Fe3Ga3N4Cl4 [Imm2], +0.8% biaxial strain in the (001) plane; DFT-PBEsol; net spin moment: 0.83 Bohr magnetons per atom
AgInMn$_2$O$_6$ [#15]; PBE+U; net spin moment: 0.00 Bohr magnetons per atom
NaGdSSe [#160]; DFT-r2SCAN; net spin moment: 1.75 Bohr magnetons per atom
Mn$_3$Al$_2$VO$_8$ [#12]; DFT-r2SCAN; net spin moment: 0.26 Bohr magnetons per atom
Ag$_2$NiGeO$_4$ [#25], (001) in-plane biaxial strain of +2%; vdW-DF2; net spin moment: 0.13 Bohr magnetons per atom
Li$_2$IrFeO$_4$ [#166], pressure: 6 GPa; DFT-PBEsol; net spin moment: 0.59 Bohr magnetons per atom
L12 PtNi$_3$; DFT-r2SCAN; net spin moment: 0.71 Bohr magnetons per atom [measured: saturation moment per atom 0.415 μB (Cu3Au type, 0 K, ordered state)]
cubic perovskite SrRuO$_3$; DFT-PBE; net spin moment: 0.40 Bohr magnetons per atom [measured: SrRuO3 (orthorhombic distorted perovskite (GdFeO3 type), Pnma): saturation moment per atom 0.28 μB (high-field magnetization)]
TiVO$_4$ [#30], (100) in-plane biaxial strain of -3.6%; DFT-r2SCAN; net spin moment: 0.17 Bohr magnetons per atom
Sr$_2$Ni$_7$F$_{18}$ [#2]; PBE+U; net spin moment: 0.07 Bohr magnetons per atom
high-temperature hexagonal CsCuCl$_3$ [#194]; DFT-PBEsol; net spin moment: 0.20 Bohr magnetons per atom
VSnSe$_4$, nanosheet; DFT-PBEsol (remark: doubtful); net spin moment: 0.14 Bohr magnetons per atom
TiOHCl [#25]; DFT-r2SCAN; net spin moment: 0.48 Bohr magnetons per atom
Mn4Ir3RhSi4 [Pm]; DFT-PBEsol; net spin moment: 1.17 Bohr magnetons per atom
K$_3$CoTi$_7$O$_{17}$ [#8]; PBE+U; net spin moment: 0.00 Bohr magnetons per atom
Cs$_2$MoCl$_6$ [#225]; DFT-PBEsol; net spin moment: 0.22 Bohr magnetons per atom